DFT results

## orthorhombic ZrHfS [No. 44]
r2SCAN results
theoretical E_gap: 0.00 eV

## orthorhombic Cd₃ZnCsPAs₂ [No. 69]
r2SCAN results
density: 5.646 g/cm^3
mean nearest-neighbour distance: 2.772 Å
a: 8.753 Å
unit cell dimension b: 8.938 Å
unit-cell parameter c: 21.54 Å
average distance between Zn and its 4 nearest neighbours: 2.655 Å

## rhombohedral CuRuW₂Nb₄ [No. 166], neutral W vacancy (VW), 32-atom simulation cell
PBEsol results
DOS within ~0.4 eV of E_F: 0.644 states/eV per atom

## monoclinic ordered HfS₁.₅Se₀.₅ [No. 11], neutral S vacancy (VS) (site 2 of 3), 24-atom simulation cell
BEEF-vdW results
remark: doubtful: the moment doesn't fit the electron count, so bands are partly filled on this k-mesh
M_tot per cell: 1.751 μ_B
maximum spin magnetic moment on a single atom: 0.276 μ_B

## rhombohedral NiPtSr₂O₆ [No. 148]
HSE06 results
theoretical E_gap: 0.71 eV

## α-B [R-3m], Fe substituting for B (6-fold site), 1 in 48
rSCAN results
remark: doubtful: it includes the strain energy of another functional's geometry
substitution energy E_sub: 3.79 eV

## orthorhombic Ga₅InP₂As₄ [No. 25], neutral Ga-on-P antisite (GaP) (site 2 of 2), 24-atom simulation cell
r2SCAN results
mean radial displacement of the defect's first coordination shell (positive outward): 0.069 Å
maximum displacement of a host atom from its unrelaxed position: 0.074 Å

## tetragonal SnRh₄Sc₅ [No. 123]
PBEsol results
remark: without LO-TO splitting
ω_max(Γ): 318 cm-1

## (1 0 0) orthorhombic ZnSrO₂ surface [No. 62], d_slab = 14.5 Å
LDA results
remark: doubtful: the cells may differ in a second way, such as a distortion that only some of them made, so their differences needn't come from the stated change
theoretical E_gap: 0.93 eV
measured: ZnSrO2 (Pnma): band gap 3.95 eV (nanostructure, optical absorption edge)

## (1 0 0) tetragonal GaCd₂AgS₄ surface [No. 121], d_slab = 5.7 Å
HSE12 results
ionization energy: 7.02 eV

## Al₃V₂, film, in (100) orientation,, ~9 Å thick ({310} of the parent cubic lattice), outermost Al replaced by Sn
PBEsol results
DOS within ~0.2 eV of E_F: 0.854 states/eV per atom
spin polarization around the Fermi energy: 8.01 %
maximum spin magnetic moment on a single atom: 0.623 μ_B

## Ge3Si2 [I-4m2], Bi substituting for Si (site 1 of 2), 1 in 20
MACE-MPA-0 (machine-learned potential) results
substitution energy E_sub: 0.96 eV

## monoclinic Ru₄CoRh₃ [No. 10]
PBEsol results
ΔH_f: 0.09 eV/atom

## tetragonal Ni₃Fe₂Mn [No. 129]
MEAM (force field) results
cell volume per atom: 11.6 Å^3/atom

## tetragonal Ta₂Se [No. 129], Se-site N (NSe), substitution level 1/8
mBEEF results
remark: doubtful: it includes the strain energy of another functional's geometry
substitution energy E_sub: -0.34 eV

## SrThBr6 [Pmma]
rVV10 results
direction-averaged hole mass m_h (harmonic mean): 1.281 m_0

## Ta5Ti [P-6m2]
r2SCAN results
density: 14.49 g/cm^3
mean nearest-neighbour distance: 2.712 Å
a: 4.818 Å
unit-cell parameter c: 5.430 Å
average distance between Ti and its 11 nearest neighbours: 2.940 Å
average distance between Ta and its 11 nearest neighbours: 2.975 Å

## cubic TaAlMg₄O₈ [No. 216], Ta-site Hf (HfTa), substitution level 1/4
r2SCAN results
a: 8.382 Å
avg. dopant–NN distance (4 neighbors): 1.960 Å
relative change in mean atomic volume: 0.744 %

## monoclinic Ga₆S₆Te₂Se [No. 12]
rMS-RPBEl results
DOS within ~0.4 eV of E_F: 0.239 states/eV per atom

## orthorhombic Zn₃PtPd₃Mn [No. 47]
PBEsol results
compression modulus: 173 GPa

## hexagonal Zr₃Hf₅Ti [No. 189]
HSE06 results
cell volume per atom: 21.9 Å^3/atom

## (112̄0) trigonal Y₂SSeH₂ surface [No. 164], d_slab = 7.5 Å
HSE06 results
theoretical E_gap: 2.86 eV

## rhombohedral Na₂KSbCl₆ [No. 146], Na-site Mg (MgNa) (site 1 of 2), substitution level 1/8
r2SCAN results
M_tot per cell: 0.998 μ_B
maximum spin magnetic moment on a single atom: 0.127 μ_B

## (1 0 0) monoclinic Sc₅GeTe₅ surface [No. 12], d_slab = 6.0 Å
r²SCAN+SOC results
remark: doubtful: it includes the strain energy of another functional's geometry
surface energy γ: 1.01 J m⁻²

## (112̄0) hexagonal ZrYB₄ surface [No. 191], d_slab = 6.4 Å
SG4 results
theoretical E_gap: 0.00 eV

## hcp Ru [P63/mmc]
HSE12s results
DOS within ~0.4 eV of E_F: 0.609 states/eV per atom

## Ca2Ir3RhP4 [C222], Te substituting for P (site 1 of 3), 1 in 12
HSE06 results
DOS within ~0.4 eV of E_F: 0.311 states/eV per atom

## (1 0 1) tetragonal Zn₃TiZr₂ surface [No. 123], d_slab = 6.1 Å
HSE06 results
electron work function: 3.68 eV

## tetragonal Al₅Cu₂CoRu₂ [No. 99], Co-site Fe (FeCo), substitution level 1/4
r²SCAN+rVV10 results
DOS within ~0.4 eV of E_F: 0.349 states/eV per atom
spin polarization around the Fermi energy: -5.98 %
M_tot per cell: 3.672 μ_B
maximum spin magnetic moment on a single atom: 2.327 μ_B

## orthorhombic Ta₂Hf₂C₃N [No. 47], neutral Ta vacancy (VTa), pure-element reservoirs, 32-atom supercell
HSE06 results
remark: doubtful: it includes the strain energy of another functional's geometry
formation enthalpy: 4.21 eV

## orthorhombic ordered AlAs₀.₇₅Sb₀.₂₅ [No. 38], Sb-site P (PSb), substitution level 1/4
PBEsol results
substitution energy E_sub: -1.01 eV

## CoAsS [Pmn21], O substituting for S, 1 in 8
r2SCAN results
a: 3.439 Å
unit cell dimension b: 4.558 Å
unit-cell parameter c: 5.505 Å
avg. dopant–NN distance (4 neighbors): 2.196 Å
relative change in mean atomic volume: -2.147 %